Crystal	Symmetry	Case	experiment	Method	Remark	Result
cubic Cs2CdNiF6	Fm-3m, no. 225	neutral F interstitial (F_i), periodic cell with 30 atoms	-	DFT-r2SCAN	not the ground state	computed largest energy gap near the Fermi level 2.095 eV; computed electronic gap between occupied and empty levels 0.156 eV
monoclinic In2Ga3P3S3	Pm, no. 6	neutral P vacancy defect (v_P) (next to 4 Ga), periodic cell with 33 atoms	-	r2SCAN+D4	doubtful	computed largest energy gap near the Fermi level 0.371 eV
SnClBr	Pnma	neutral Br vacancy, 24-atom cell	-	DFT-HSE06	-	computed largest energy gap near the Fermi level 1.769 eV; computed electronic gap between occupied and empty levels 0.964 eV; total spin magnetic moment of the cell 1 μB; largest local spin magnetic moment μ_spin 0.142 μB
triclinic Ge3SSeTe	P1, no. 1	neutral Te vacancy defect (v_Te) (site 2 of 2), periodic cell with 36 atoms	-	HSE12s	-	computed largest energy gap near the Fermi level 0.529 eV; computed electronic gap between occupied and empty levels 0.529 eV
monoclinic Sc2HfSiO7	Cm, no. 8	neutral O vacancy defect (v_O) (site 5 of 5), periodic cell with 44 atoms	-	DD-RSH-CAM	-	computed largest energy gap near the Fermi level 4.077 eV; computed electronic gap between occupied and empty levels 4.071 eV
monoclinic Mg2CdZn3O6	Pm, no. 6	neutral Cd interstitial (Cd_i), periodic cell with 24 atoms	-	DFT-HSE06	-	computed largest energy gap near the Fermi level 1.239 eV; computed electronic gap between occupied and empty levels 1.208 eV
orthorhombic HfSn2GeO8	Cmmm, no. 65	neutral Sn vacancy defect (v_Sn), periodic cell with 24 atoms	-	HISS	doubtful	computed largest energy gap near the Fermi level 2.042 eV
orthorhombic SrCaHgP2	Cmc21, no. 36	-	-	DFT-PBEsol	-	computed largest energy gap near the Fermi level 0.527 eV; computed electronic gap between occupied and empty levels 0.527 eV
rhombohedral Cd5HgSSe5	R3, no. 146	Cd-site Mg (Mg_Cd) (site 2 of 3), 1 out of 10	-	DFT-r2SCAN	-	computed largest energy gap near the Fermi level 0.967 eV; computed electronic gap between occupied and empty levels 0.967 eV
orthorhombic Sc2MnTeO8	Cmmm, no. 65	-	-	evGW0@r2SCAN	-	computed largest energy gap near the Fermi level 3.035 eV; computed electronic gap between occupied and empty levels 3.035 eV
tetragonal magnesium acetylide	P42/mnm, no. 136	Mg-site Ru (Ru_Mg), with 6.25% ruthenium	-	DFT-PBEsol	-	computed largest energy gap near the Fermi level 1.622 eV; computed electronic gap between occupied and empty levels 1.622 eV
chalcopyrite cadmium silicon phosphide	-	-	band gap = 2.2 eV	DFT-HSE06	-	computed largest energy gap near the Fermi level 2.014 eV; computed electronic gap between occupied and empty levels 2.014 eV
Cu2ZnSnS4	I-4	P substituting for S, 1 in 16	-	DFT-HSE06	-	computed largest energy gap near the Fermi level 1.095 eV; computed electronic gap between occupied and empty levels 0.000 eV
orthorhombic PZO	Imma, no. 74	Zr-site Y (Y_Zr), 1 out of 6	-	GAM	-	computed largest energy gap near the Fermi level 2.198 eV; computed electronic gap between occupied and empty levels 0.000 eV
Se2S	P21	-	-	B3PW91	-	computed largest energy gap near the Fermi level 2.669 eV; computed electronic gap between occupied and empty levels 2.669 eV
orthorhombic In3GaP3As	Amm2, no. 38	neutral P vacancy defect (v_P) (next to 1 Ga and 3 In), periodic cell with 32 atoms	-	DFT-PBEsol	doubtful	computed largest energy gap near the Fermi level 0.393 eV